First-principles data

## MnRe2O8 in P-3m1
HSE results
remark: not the ground state
maximum spin magnetic moment on a single atom: 4.357 Bohr magnetons

## tetragonal MnLa$_{2}$O$_{4}$ in No. 139
HSE results
maximum spin magnetic moment on a single atom: 4.208 Bohr magnetons

## UPd2Si2 in I4/mmm, +2.4% biaxial strain in the (001) plane
LDA results
remark: doubtful: the result may have an error that comes from the set-up or the analysis
maximum spin magnetic moment on a single atom: 1.811 Bohr magnetons
expt.: unstrained UPd2Si2 (ThCr2Si2 type, I4/mmm): ordered moment 1.9 μB (for U, 8 K, elastic neutron scattering)

## trigonal MnCa$_{2}$I$_{6}$ in No. 162, at 2 GPa
CAM-B3LYP results
maximum spin magnetic moment on a single atom: 4.523 Bohr magnetons

## NpSi2 in C2/c, +4.5% biaxial strain in the (001) plane
HSE results
remark: doubtful: the result may have an error that comes from the set-up or the analysis
maximum spin magnetic moment on a single atom: 3.662 Bohr magnetons

## post-perovskite RhCaO$_{3}$
HSE results
maximum spin magnetic moment on a single atom: 0.653 Bohr magnetons

## rhombohedral Mn$_{3}$BiLi$_{4}$O$_{8}$ in No. 166
PBE+U results
maximum spin magnetic moment on a single atom: 4.370 Bohr magnetons

## triclinic C$_{12}$H$_{11}$Cl$_{3}$CoN$_{6}$ in No. 2
SCAN0 results
maximum spin magnetic moment on a single atom: 2.696 Bohr magnetons

## trigonal dimanganese nitride (Mn$_{2}$N) in No. 162, ferromagnetic alignment
PBEsol+SOC results
maximum spin magnetic moment on a single atom: 1.815 Bohr magnetons
maximum absolute m$_{orb}$ over all atomic sites: 0.012 Bohr magnetons
expt.: Mn2N (orthorhombic, Pbcn): ordered moment 1.6 μB (for Mn, 120 K)

## triclinic C$_{6}$H$_{6}$Cl$_{6}$FeO$_{9}$Ru$_{2}$ in No. 2, at 0.5 GPa
vdW-DF-cx results
maximum spin magnetic moment on a single atom: 3.520 Bohr magnetons

## orthorhombic MnSc$_{2}$TeO$_{8}$ in No. 65, ↑↓↑↓ spin stacking of (001) planes
HSE results
maximum spin magnetic moment on a single atom: 3.012 Bohr magnetons
median of the optical transition energies: 7.842 eV

## infinite-layer NiYO$_{2}$
mBEEF results
remark: doubtful
maximum spin magnetic moment on a single atom: 0.942 Bohr magnetons

## rhombohedral Mn$_{3}$CdSe$_{2}$Te$_{2}$ in No. 160
HISS results
remark: not the ground state
maximum spin magnetic moment on a single atom: 4.657 Bohr magnetons

## rhombohedral lanthanum orthochromite
r2SCAN+rVV10 results
maximum spin magnetic moment on a single atom: 2.741 Bohr magnetons
expt.: LaCrO3 (Pnma): ordered moment 2.8 μB (powder, for Cr, neutron diffraction)

## hexagonal americium(III) iodide (AmI$_{3}$) in No. 176
r²SCAN results
maximum spin magnetic moment on a single atom: 6.293 Bohr magnetons

## monoclinic OsSc$_{2}$LiO$_{6}$ in No. 14
r2SCAN-L results
maximum spin magnetic moment on a single atom: 1.981 Bohr magnetons

## rhombohedral RhCdF$_{6}$ in No. 148
MS0 results
maximum spin magnetic moment on a single atom: 0.765 Bohr magnetons

## VSnO4 in I41md, spins up-up-down-down
r²SCAN results
maximum spin magnetic moment on a single atom: 0.987 Bohr magnetons
relative energy (FM start = 0): 6.285 meV per V atom

## rhombohedral CaSb$_{2}$RuO$_{6}$ in No. 146, -1.5% [0001] uniaxial strain
HSE results
maximum spin magnetic moment on a single atom: 1.341 Bohr magnetons

## tetragonal Zr$_{2}$Pr$_{2}$O$_{5}$S$_{2}$ in No. 139, at 10 GPa
TASK results
maximum spin magnetic moment on a single atom: 1.851 Bohr magnetons

## K2NaUCl6 in Fm-3m
SOGGA results
maximum spin magnetic moment on a single atom: 2.875 Bohr magnetons

## cubic RuKRb$_{2}$F$_{6}$ in No. 225
HSE results
maximum spin magnetic moment on a single atom: 0.871 Bohr magnetons

## orthorhombic cesium tetrafluoromanganate(II) (Cs$_{2}$MnF$_{4}$) in No. 69
GGA-PBEsol results
maximum spin magnetic moment on a single atom: 4.392 Bohr magnetons

## trigonal MnBa$_{2}$O$_{3}$ in No. 164, at 8 GPa
GGA-PBEsol results
maximum spin magnetic moment on a single atom: 4.274 Bohr magnetons